DFT results

1. manganese(II) telluride (MnTe) [P6₃/mmc]: vdW-DF-C09 (remark: not the ground state) near-Fermi-level density of states (DOS, window half-width ≈ 0.2 eV) 0.860 states/eV per atom, degree of spin polarisation around EF -25.38 %, largest on-site spin moment 3.880 μB; vs experimental value: ordered moment 4.62 μB (for Mn, at 2 K, by neutron diffraction, on a single crystal)
2. NiSr₂TeO₆ [I4/m]: PBE (remark: not the ground state) largest on-site spin moment 1.551 μB
3. scandium monoarsenide (ScAs) [Fm3̄m], on the lattice of ScSb: PBEsol DOS at EF 0.136 states/eV per atom, Voigt–Reuss–Hill shear modulus 32.36 GPa, Hill Young's modulus EH 74.13 GPa, second-order elastic constant C11 68.88 GPa, second-order elastic constant C12 17.84 GPa, second-order elastic constant C44 37.92 GPa
4. CsCl-type cobalt monosilicide [Pm3̄m]: r2SCAN atomic volume 10.7 Å3/atom
5. HfAl [P-6m2]: PBE (remark: without LO-TO splitting) highest optical phonon frequency at Γ 291 cm-1
6. Mo₂HfN₃ [C2/m], +2.4% biaxial strain in the (010) plane: r2SCAN near-Fermi-level density of states (DOS, window half-width ≈ 0.4 eV) 0.358 states/eV per atom
7. Ga₂In₃ScAs₆ [Cm]: PET-OMAD-S+D3(BJ) (machine-learned potential) lowest zone-center optical phonon frequency (negative if imaginary) 21.25 cm-1
8. rubidium lead tribromide (RbPbBr₃) [Pm3̄m], on the lattice of RbCdBr3: PBEsol lowest zone-center optical phonon frequency (negative if imaginary) -31.65 cm-1